Computed values

formula	space group	case	theory	remark	ionisation energy [eV]	measured
BN	F-43m	(110) surface, 9.0 Å film	HSE06@PBE	-	7.59	-
GeS2-II (110)	-	13.8-Å-thick slab	r2SCAN meta-GGA	-	6.92	-
rock-salt PbSe	Fm-3m	(001) surface, 15.4 Å film	HSE06 hybrid DFT	-	4.69	-
3R-WS2	R3m	sheet, 1 layer	HSE06@PBE	doubtful: the step to a band edge, which was taken from another method's bands, may not hold here	5.95	WS2 (R3m): ionisation energy = 5.74 eV (film, 1 layer)